Computed values

Task: estimate the r2SCAN result for Ta2NbWRu4 intermetallic (space group P4mm, no. 99) (under 8 GPa pressure).
Answer: atomic volume 15.2 Å^3/atom

Task: estimate the PET-MAD-S 1.6 (machine-learned potential) result for ordered Hf0.5Ti0.5N (space group P4/mmm, no. 123).
Answer: Voigt–Reuss–Hill shear modulus 140.1 GPa, Hill-averaged Young's modulus 350.9 GPa, second-order elastic constant C11 416.9 GPa, second-order elastic constant C12 205.4 GPa, second-order elastic constant C13 84.11 GPa and second-order elastic constant C33 540.2 GPa

Task: estimate the PBE result for rubidium silver bismuth chloride (Rb2AgBiCl6) (space group P4/mmm, no. 123) (remark: without LO-TO splitting).
Answer: top zone-centre optical mode 235 cm-1

Q: What does MACE-MPA-0+D3(BJ) (machine-learned potential) give for La2GeCl2 (space group R-3m, no. 166)?
A: The heat of formation is -1.82 eV atom⁻¹.

Task: estimate the r²SCAN+D3(BJ) result for copper chloride (CuCl2) (space group Fm-3m, no. 225).
Answer: density of states within about 0.2 eV of the Fermi energy 1.541 states/eV per atom and mean Fermi speed 1.735 10⁵ m/s

Task: estimate the PBE result for strontium hafnium tin oxide (Sr2HfSnO6) (space group P4/m, no. 83).
Answer: cell length a 5.764 Å, lattice parameter c 4.179 Å, density 6.799 g/cm^3, mean nearest-neighbour (NN) spacing 2.192 Å, minimum distance from Sn to its nearest neighbors 2.069 Å and largest Sn–ligand distance in the first coordination shell 2.089 Å

Q: What does vdW-DF-C09 give for bismuth lanthanum oxide (BiLaO3) (space group R3c, no. 161)?
A: The atomic volume is 16.8 Å^3/atom.

Q: What does PBE give for a sheet of BN?
A: The ionization potential is 5.84 eV.

Q: What does PBEsol give for Hf5CuSn3 intermetallic (space group P6_3/mcm, no. 193) (+2% equibiaxial strain in (0001))?
A: The density of states within about 0.4 eV of the Fermi energy is 0.719 states/eV per atom, the E_strain is 13.91 meV per atom and the average in-plane stress (σ_xx + σ_yy)/2 (tensile > 0) is 5.337 GPa.

Measurements on unstrained Ge (4-layer polytype, P63/mmc) find a highest zone-centre phonon of 299 cm⁻¹ (powder, Raman).
Task: estimate the PBEsol result for hexagonal-diamond Ge (space group P63/mmc) (+2.4% biaxial strain in the (10-10) plane) (remark: without LO-TO splitting).
Answer: top zone-centre optical mode 279 cm-1

When As (R-3m) is measured, the volume is 21.30 Å³/atom (4 K, diffraction).
Q: What does PBE give for gray As?
A: The atomic volume is 22.6 Å^3/atom.

When unstrained AgCrS2 (R3m) is measured, the ordered moment is 2.66 μB (for Cr, 1.5 K, neutron powder diffraction).
Task: estimate the AM05 result for silver chromium sulfide (AgCrS2) (space group C2/m, no. 12) (+1.2% equibiaxial strain in (001)).
Answer: max. atomic spin moment m_s 2.525 μ_B

Task: estimate the r2SCAN result for strontium hafnium titanium oxide (Sr2HfTiO6) (space group P4/mmm, no. 123) (uniaxially strained by +1% along [100]).
Answer: effective mass of electrons 0.73 m_0

Q: What does LDA give for PtAgCuAl intermetallic (space group Pmmm, no. 47)?
A: The density of states within about 0.2 eV of the Fermi energy is 0.365 states/eV per atom and the mean Fermi speed is 7.030 10⁵ m/s.

Task: estimate the PBE result for LiAlTaP3 (space group Ama2).
Answer: density of states within about 0.4 eV of the Fermi energy 0.289 states/eV per atom

Task: estimate the LAK result for tantalum vanadium molybdenum phosphide (TaVMo2P4) (space group Pmm2, no. 25).
Answer: density of states within about 0.2 eV of the Fermi energy 0.419 states/eV per atom

Task: estimate the GW (G₀W₀@PBE) result for GeSi2O6 (space group C2) (-2.4% uniaxial strain along [001]).
Answer: theoretical band gap 7.65 eV

Q: What does r2SCAN give for manganese palladium titanium oxide (MnPdTi2O6) (space group R3, no. 146)?
A: The max. atomic spin moment m_s is 3.954 μ_B.

Task: estimate the LDA result for Ag3CuNi2Sn2 intermetallic (space group Pm, no. 6) (-2% equibiaxial strain in (001)).
Answer: theoretical band gap 0.00 eV

Q: What does PBE give for L11 PtCu (space group R-3m) (+1% biaxial strain in the (0001) plane) (remark: doubtful)?
A: The E_strain is 3.152 meV per atom.

Q: What does HSE06 give for gallium aluminum arsenide (GaAl2As3) (space group Imm2, no. 44)?
A: The theoretical band gap is 2.13 eV.

Task: estimate the HSE06 result for a sheet of PbO.
Answer: ionization potential 5.26 eV

Task: estimate the PBEsol result for B4N3P (space group Pmm2) (+3.6% uniaxial strain along [010], other dimensions held).
Answer: density of states within about 0.2 eV of the Fermi energy 0.018 states/eV per atom, E_strain 18.09 meV per atom and uniaxial stress σ (positive in tension) 21.69 GPa

When C (P63/mmc) is measured, a = 2.456, c = 6.706 Å (graphite) and the density is 3.51 g/cm³ (lonsdaleite (hexagonal diamond), calculated density).
Q: What does rev-vdW-DF2 give for graphite (C) (space group P6_3/mmc, no. 194)?
A: The cell length a is 2.468 Å, the lattice parameter c is 6.624 Å, the density is 2.283 g/cm^3, the mean nearest-neighbour (NN) spacing is 1.425 Å, the minimum distance from C to its nearest neighbors is 1.425 Å and the largest C–ligand distance in the first coordination shell is 1.425 Å.

Q: What does PET-OMat-S (machine-learned potential) give for ordered Sn0.5Ge0.125Si0.375 (space group Pmm2, no. 25) (-1.2% equibiaxial strain in (010))?
A: The E_strain is 2.974 meV per atom and the average in-plane stress (σ_xx + σ_yy)/2 (tensile > 0) is -1.360 GPa.

Q: What does GW (G₀W₀@PBE) give for LaAlPAs (space group P3m1, no. 156)?
A: The theoretical band gap is 0.64 eV.

In experiments on ZnGeAs2 (I-42d), the volume is 22.40 Å³/atom (diffraction).
Q: What does PBE+D3 give for chalcopyrite ZnGeAs2?
A: The atomic volume is 22.8 Å^3/atom.

Task: estimate the MACE-MPA-0 (machine-learned potential) result for Ge3P4 (space group P31c, no. 159).
Answer: lowest optical-branch frequency at the BZ center (negative for an imaginary mode) 45.66 cm-1

Q: What does GW (G₀W₀@LDA) give for potassium sodium magnesium arsenide (KNaMg2As2) (space group P4mm, no. 99) (+3% equibiaxial strain in (100))?
A: The theoretical min. direct gap is 1.201 eV.

Q: What does PBE+D3(BJ) give for NaGaSeTe (space group P3m1, no. 156)?
A: The density of states within about 0.2 eV of the Fermi energy is 0.527 states/eV per atom.

Task: estimate the PBE result for Ga2AlSbAs2 (space group Imm2, no. 44).
Answer: theoretical band gap 0.26 eV

Q: What does PBE give for cobalt nickel silicide (Co3NiSi4) (space group R3, no. 146) (under 4 GPa pressure)?
A: The theoretical band gap is 0.00 eV.